| crystal | space group | case | functional | remark | result | expt. |
|---|---|---|---|---|---|---|
| monoclinic ordered W$_{0.25}$Mo$_{0.75}$S$_{0.75}$Te$_{1.25}$ | Pm | - | HSE06@PBE | - | calculated smallest direct gap 1.484 eV | - |
| monoclinic BiAlTa$_{2}$Se$_{8}$ | P2 | - | PBE+D3(BJ) | - | mean distance from the Al site to its 6 nearest neighbours 2.605 Å | - |
| trigonal P$_{6}$TeSe$_{5}$ | P3m1 | - | LDA | - | calculated band gap 0.00 eV | - |
| orthorhombic ScB$_{7}$N$_{8}$ | Cmm2 | - | PBE+D3(BJ) | - | calculated band gap 1.62 eV | - |
| VSSe | - | two-dimensional crystal, at the lattice parameters of TiSSe | RPBE | - | net moment 0.35 μB/atom | - |
| monoclinic ZrSi$_{5}$N$_{8}$ | Pm | at the lattice parameters of GeSi$_{5}$N$_{8}$ | GFN1-xTB (tight binding) | - | calculated smallest direct gap 1.642 eV | - |
| rhombohedral Hf$_{5}$Al$_{2}$C$_{3}$ | R$\bar{3}$m | (0001) biaxial strain, ε = +1% | PET-OMAD-S (machine-learned potential) | - | volume 15.7 Å³/atom | - |
| SrSb2Fe2O7 | R32 | - | PBE+U | - | largest spin moment on one atom 4.170 μB | - |
| cubic calcium titanium trioxide | Pm$\bar{3}$m | - | PBE | - | volume 11.8 Å³/atom | CaTiO3 (Pnma): volume 11.18 Å³/atom (298 K, diffraction) |
| trigonal VPt$_{2}$Se$_{4}$Te$_{2}$ | P$\bar{3}$m1 | - | r²SCAN+rVV10 | - | net moment 0.17 μB/atom | - |
| L12 Ag$_{3}$In | Pm$\bar{3}$m | - | r2SCAN | - | Poisson's ratio (Hill average) 0.384; longitudinal speed of sound in a polycrystal 3.528 km/s; transverse speed of sound in a polycrystal 1.532 km/s; elastic Debye temperature 195.1 K | - |
| cubic ordered Mo$_{0.25}$W$_{0.75}$ | Fm$\bar{3}$m | at the lattice parameters of TaW$_{3}$ | LAK | doubtful: the k-mesh, or the interpolation on it, may be too coarse | density of states at the Fermi level 0.451 states/eV per atom; mean Fermi velocity 5.424 10⁵ m/s | - |
| ZrSSe | - | sheet, +0.5% biaxial strain in its plane | r2SCAN | doubtful | ionization energy 6.19 eV | - |
| HfTi2O6 | C222 | - | PBE | - | energy of formation -3.12 eV/atom | - |
| monoclinic ordered Hf$_{0.5}$Ti$_{0.5}$O$_{2}$ | P2$_{1}$/c | under uniaxial strain of +2% in the [100] direction, other dimensions fixed | PBEsol | without LO-TO splitting | top optical phonon 771 cm-1 | - |
| trigonal B$_{2}$NSb | P3m1 | - | PET-OMat-S (machine-learned potential) | - | lowest optical phonon at the zone centre (negative if imaginary) -124.2 cm⁻¹ | - |
| orthorhombic Pb$_{2}$MnVO$_{6}$ | Pmm2 | - | PBEsol | - | volume 11.9 Å³/atom | - |
| rhombohedral La$_{2}$ScFeO$_{6}$ | R$\bar{3}$ | external pressure of 10 GPa | r2SCAN | doubtful: the run may have ended in a false, metastable or unconverged electronic or spin state | net moment 0.10 μB/atom | - |
| MnFePt6 | P4/mmm | - | PET-OMat-S (machine-learned potential) | - | elastic constant C44 101.9 GPa; Poisson's ratio (Hill average) 0.324; longitudinal speed of sound in a polycrystal 4.099 km/s; transverse speed of sound in a polycrystal 2.092 km/s; elastic Debye temperature 282.9 K | - |
| hexagonal LiHg$_{3}$ | P6$_{3}$/mmc | (0001) biaxial strain, ε = +1.2% | PET-OMat-S (machine-learned potential) | - | volume 22.8 Å³/atom | - |
| B2 NiTi | - | - | EAM (force field) | - | shear modulus (Hill average) 42.92 GPa; Young's modulus (Hill average) 116.0 GPa; elastic constant C11 145.8 GPa; elastic constant C12 121.5 GPa; elastic constant C44 92.59 GPa; Poisson's ratio (Hill average) 0.351 | Young's modulus 83 GPa (austenite), C11 180 GPa (B2), C12 150 GPa (B2), C44 40 GPa (B2), Poisson's ratio 0.33 (austenite); NiTi (phase not stated): shear modulus 27 GPa (parent (austenite) phase) |
| monoclinic TaSi$_{3}$C$_{2}$Ge$_{2}$ | Pm | ε_[100] = +1.6%, uniaxial | SCAN | - | density of states within about 0.2 eV of the Fermi level 0.170 states/eV per atom | - |
| cubic YPdSn | F$\bar{4}$3m | - | r2SCAN | - | energy of formation -0.94 eV/atom | - |
| BAlN2 | P-4m2 | - | LDA | - | elastic constant C33 535.8 GPa; elastic constant C44 231.5 GPa | - |